First-principles data

compound & space group & case & observed & method & volume per atom [Å^3/atom] \\
\hline
tetragonal LiBeAs & P4/nmm, No. 129 & -3% isotropic strain within the (100) plane & unstrained LiBeAs (P4/nmm): volume = 14.57 Å³/atom (diffraction) & GGA-PBEsol & 13.4 \\